Simulation summary

Within DFT-r2SCAN, rhombohedral ZnTiO₃ in R-3 is found to have a lattice constant a of 5.083 angstrom, a c-axis length of 28.06 angstrom, a calculated density of 5.118 g/cm^3 and an average nearest-neighbor distance ⟨dNN⟩ of 1.893 angstrom.

Within DFT-r2SCAN, trigonal LaIrSbO₆ in P312 is found to have a lattice constant a of 5.304 angstrom, a c-axis length of 5.164 angstrom, a calculated density of 7.245 g/cm^3, an average nearest-neighbor distance ⟨dNN⟩ of 2.055 angstrom, a shortest Sb nearest-neighbour distance of 2.006 angstrom and a longest center-to-vertex distance in the Sb coordination polyhedron of 2.006 angstrom.

Within HSE06+D3, InAlSe3 in Cmc21 (+3% biaxial strain in the (010) plane) is found to have a lattice constant a of 4.035 angstrom, a cell length b of 20.10 angstrom, a c-axis length of 6.618 angstrom, a calculated density of 4.686 g/cm^3, an average nearest-neighbor distance ⟨dNN⟩ of 2.468 angstrom and a shortest Al nearest-neighbour distance of 2.387 angstrom.

orthorhombic LuSe₂ in Pmmn (+3% uniaxial strain parallel to [100]) was studied in DFT-PBEsol, where its lattice constant a equals 4.080 angstrom, its cell length b equals 3.915 angstrom, its c-axis length equals 8.041 angstrom, its calculated density equals 8.609 g/cm^3 and its ⟨ε⊥⟩ equals -0.847 %.

Within HSE06+D3, C18H16O4S2 in P21/c (at 2 GPa) is found to have a lattice constant a of 11.65 angstrom, a cell length b of 8.314 angstrom, a c-axis length of 7.508 angstrom, a calculated density of 1.669 g/cm^3, an average nearest-neighbor distance ⟨dNN⟩ of 1.215 angstrom and a shortest O nearest-neighbour distance of 1.348 angstrom. When C18H16O4S2 (P21/c) is measured, a = 12.164, b = 8.759, c = 7.875 Å (single crystal, 293 K, single-crystal diffraction, on the paper's own axes).

monoclinic Zr₂CoGe in P2₁/m (ε_biax = +1% in the (010) plane) was studied in DFT-r2SCAN, where its lattice constant a equals 5.477 angstrom, its cell length b equals 3.709 angstrom, its c-axis length equals 7.560 angstrom, its calculated density equals 7.276 g/cm^3, its average nearest-neighbor distance ⟨dNN⟩ equals 2.545 angstrom and its shortest Zr nearest-neighbour distance equals 2.613 angstrom.

Within DFT-r2SCAN, rhombohedral BeHgZn₂Se₄ in R3m (+1% uniaxial strain parallel to [0001]) is found to have a lattice constant a of 3.976 angstrom, a c-axis length of 40.26 angstrom, a calculated density of 5.929 g/cm^3, an average nearest-neighbor distance ⟨dNN⟩ of 2.403 angstrom, a shortest Be nearest-neighbour distance of 2.224 angstrom and a longest center-to-vertex distance in the Be coordination polyhedron of 2.386 angstrom.

YSc2Al2N5 in C2/m (+0.5% biaxial strain in the (001) plane) was studied in DFT-r2SCAN, where its lattice constant a equals 5.449 angstrom, its cell length b equals 15.81 angstrom, its c-axis length equals 5.407 angstrom, its calculated density equals 4.573 g/cm^3, its average nearest-neighbor distance ⟨dNN⟩ equals 2.138 angstrom and its shortest Sc nearest-neighbour distance equals 2.181 angstrom.

tetragonal Ti₃Ru₂Ir in I4/mmm (ε_biax = -1.2% in the (001) plane) was studied in DFT-r2SCAN, where its lattice constant a equals 4.299 angstrom, its c-axis length equals 18.69 angstrom, its calculated density equals 10.35 g/cm^3, its average nearest-neighbor distance ⟨dNN⟩ equals 2.645 angstrom, its shortest Ti nearest-neighbour distance equals 2.635 angstrom and its longest center-to-vertex distance in the Ti coordination polyhedron equals 3.149 angstrom.

rhombohedral In₂Al₂P₃Sb in R3m (ε_biax = -1% in the (11-20) plane) was studied in DFT-r2SCAN, where its lattice constant a equals 4.092 angstrom, its c-axis length equals 40.54 angstrom, its calculated density equals 4.188 g/cm^3, its average nearest-neighbor distance ⟨dNN⟩ equals 2.465 angstrom, its shortest P nearest-neighbour distance equals 2.345 angstrom and its longest center-to-vertex distance in the P coordination polyhedron equals 2.555 angstrom.

trigonal InYAl₂N₄ in P3m1 was studied in DFT-PBEsol, where its lattice constant a equals 3.370 angstrom, its c-axis length equals 10.93 angstrom, its calculated density equals 4.846 g/cm^3, its average nearest-neighbor distance ⟨dNN⟩ equals 1.984 angstrom, its shortest Y nearest-neighbour distance equals 2.135 angstrom and its longest center-to-vertex distance in the Y coordination polyhedron equals 2.279 angstrom.

Within DFT-r2SCAN, tetragonal InAu₂Sb in P4/mmm is found to have a lattice constant a of 4.010 angstrom, a c-axis length of 5.722 angstrom, a calculated density of 11.38 g/cm^3 and an average nearest-neighbor distance ⟨dNN⟩ of 2.836 angstrom.

Within DFT-HSE06, orthorhombic Pb₃SnS₄ in Pmn2₁ is found to have a lattice constant a of 11.87 angstrom, a cell length b of 6.139 angstrom, a c-axis length of 5.993 angstrom, a calculated density of 6.604 g/cm^3 and an average nearest-neighbor distance ⟨dNN⟩ of 2.698 angstrom.

GaNbO4 in C2/m (-0.75% uniaxial strain along [100]) was studied in DFT-HSE06, where its lattice constant a equals 12.41 angstrom, its cell length b equals 3.790 angstrom, its c-axis length equals 6.619 angstrom, its calculated density equals 5.076 g/cm^3, its average nearest-neighbor distance ⟨dNN⟩ equals 1.877 angstrom and its shortest O nearest-neighbour distance equals 1.783 angstrom. When GaNbO4 (C2/m) is measured, a = 12.66, b = 3.792, c = 6.615 Å (diffraction, on the paper's own axes).

Within DFT-r2SCAN, hexagonal W₂MoCrN₄ in P-6m2 is found to have a lattice constant a of 2.803 angstrom, a c-axis length of 11.24 angstrom, a calculated density of 12.41 g/cm^3 and an average nearest-neighbor distance ⟨dNN⟩ of 2.117 angstrom.

Within r2SCAN+D3(BJ), monoclinic HfTiTe₄ in P2/m is found to have a lattice constant a of 6.651 angstrom, a cell length b of 3.879 angstrom, a c-axis length of 6.722 angstrom, a calculated density of 7.055 g/cm^3 and an average nearest-neighbor distance ⟨dNN⟩ of 2.801 angstrom. Experiment gives it c = 6.578 Å (X-ray diffraction, on the paper's own axes).